Computed values

formula; symmetry; system; experiment; theory; remark; result
(110)-oriented rocksalt NbC surface; Fm-3m, cubic; thickness t = 14.3 Å; bulk NbC (Fm-3m): band gap = 0 eV (a metal, no gap); LDA; -; calculated band gap Eg 0.00 eV
(11-20)-oriented ordered InP₀.₅Sb₀.₅ surface; P3m1, trigonal; thickness t = 4.4 Å; -; PBE; -; IP 5.22 eV
ZrTiO4; I-4m2; (100) surface, 5.9 Å film; bulk ZrTiO4 (alloy, Pbcn): band gap = 3.65 eV (diffuse reflectance at room temperature); PBE; -; calculated band gap Eg 2.60 eV
Cu₃Sn; P6₃/mmc, hexagonal; -; -; PBE; -; "unit-cell edge length a 5.587 Å; lattice parameter c 4.332 Å"
tetragonal BaTiO₃; -; -; a = 3.98, c = 4.03 Å (tetragonal); PBEsol; doubtful; lattice parameter c 4.069 Å
Ta2Se3S; P3m1; -; -; PBE+D3(BJ); -; density of states within about 0.4 eV of the Fermi energy 0.469 states/eV per atom
(11-20)-oriented CuFeOSe surface; P3m1, trigonal; thickness t = 5.2 Å; -; revPBE; not the ground state; IP 4.72 eV
HfZrO4; P21/m; (010) surface, 7.2 Å film; -; PBE0@PBE; -; calculated min. direct gap 6.239 eV
L11 PtAg; R-3m, rhombohedral; Li-on-Ag substitution (Li_Ag), 12.5% Li substitution; -; r2SCAN; -; "unit-cell edge length a 2.787 Å; lattice parameter c 14.08 Å; average distance from the dopant site to its 12 nearest neighbors 2.799 Å; volumetric strain based on volume per atom -1.621 %"
Sc₁₀InGaN₁₂; C2/m, monoclinic; -; -; LDA; -; me* 0.23 m_0
ordered Ta₀.₇₅Nb₀.₂₅P; C2, monoclinic; -; -; SCAN; doubtful: it includes the strain energy of another functional's geometry; formation energy from the elements -0.97 eV per atom
ordered Cd₀.₅Zn₀.₅Te; P3m1, trigonal; -; -; PBEsol; -; "unit-cell edge length a 4.423 Å; lattice parameter c 7.320 Å"
δ-GaSe; P6₃mc, hexagonal; nanosheet, 3-layer; -; r2SCAN+D3(BJ); -; energy of cleavage 0.26 J/m^2
WGeSi; Cmmm, orthorhombic; neutral Si on the W site (Si_W) (next to 4 Ge and 6 Si), calculated in a cell of 36 atoms; -; PBEsol; -; "mean outward displacement of first-shell atoms from the defect site 0.035 Å; largest host-atom relaxation distance 0.055 Å"
GeSi₂N₄; P2₁/m, monoclinic; vanadium-on-Si substitution (site 1 of 2), 1 in every 8 substituted; -; RPBE; -; "calculated largest gap near EF 1.496 eV; calculated HOMO-LUMO energy gap ΔEHL 0.350 eV"
ordered Ge₀.₅Si₀.₅O₂; Cmmm, orthorhombic; neutral Ge vacancy (V_Ge), biaxially strained by +2% in the (001) plane (tetragonal {001}), cell of 24 atoms; -; PBEsol+D3; doubtful: the moment doesn't fit the electron count, so bands are partly filled on this k-mesh; "net magnetic moment of the simulation cell (spin only) 3.167 μB; maximum local spin moment 0.569 μB"
Ti₄C₃N; Pm-3m, cubic; neutral C self-interstitial (Cᵢ), 32-atom supercell, elemental reference states; -; r2SCAN; -; defect formation enthalpy ΔHf 4.11 eV
Ge4STe3; Cm; neutral F interstitial, 32-atom cell; -; PBE; -; "calculated largest gap near EF 0.450 eV; calculated HOMO-LUMO energy gap ΔEHL 0.000 eV"
ordered Sr₀.₅Ca₀.₅H₂; Pmn2₁, orthorhombic; -; -; PBE; -; V/N 13.4 Å³ per atom
(010)-oriented TiPdSi₂ surface; P2₁/m, monoclinic; thickness t = 3.5 Å; -; BLYP; doubtful: it includes the strain energy of another functional's geometry; surface energy 0.85 J/m^2
ordered Sc₀.₅In₀.₅N; P4/mmm, tetragonal; -; -; LDA; -; "shear modulus (VRH average) 123.8 GPa; Hill-averaged Young's modulus 307.7 GPa; formation energy referenced to the Fm-3m phases of ScN and InN 87.32 meV atom⁻¹; VRH Poisson's ratio 0.242; longitudinal wave velocity of the polycrystalline aggregate 7.411 km s⁻¹; polycrystalline transverse sound velocity 4.321 km s⁻¹"
Ga₄Al₂N₅P; P3m1, trigonal; Zn-on-Al substitution (Zn_Al) (next to 4 N), 1 in every 8 substituted; -; r2SCAN+rVV10; -; density of states within about 0.4 eV of the Fermi energy 0.035 states/eV per atom
Zr₂Ga; I4/mcm, tetragonal; -; formation enthalpy = -160 kJ/mol, or -0.553 eV per atom (give or take 0.022, by direct synthesis calorimetry); LDA; doubtful: it includes the strain energy of another functional's geometry; formation energy from the elements -0.53 eV per atom
TaVC2; P4/mmm; (110) surface, 4.3 Å film; -; revPBE+SOC; -; work function 3.35 eV